Calculations on Co3In2Ge2 [Immm, #71] with DFT-PBEsol yield a volume of 15 Å³ per atom.
With GAM, we obtain for NaGeCl3 [R3c, #161] a volume of 30 Å³ per atom.
Calculations on Sb2Se2Te [R-3m, #166] with r2SCAN+D4 yield a volume of 29 Å³ per atom. As measured, Sb2Se2Te (R3m) has a volume of 28.79 Å³/atom (diffraction).
With r2SCAN+SOC, we obtain for Ba2IrZnN [P4/mmm, #123] a volume of 25 Å³ per atom.
Calculations on magnesium telluride [Pmmn, #59] with DFT-PBEsol yield a volume of 36 Å³ per atom. Measurements on MgTe (P63mc) find a volume of 32.42 Å³/atom (diffraction).
With mBEEF, we obtain for Cs2PdS2 [Immm, #71] a volume of 30 Å³ per atom.
With DFT-PBEsol, we obtain for MgHg4S3Te2 [I-4m2] a volume of 29 Å³ per atom.
With PET-OMat-S (machine-learned potential), we obtain for anatase-type ZrO2 [I41/amd] (+1.2% biaxial strain in the (110) plane) a volume of 15 Å³ per atom. As measured, unstrained ZrO2 (P21/c) has a volume of 11.74 Å³/atom (diffraction).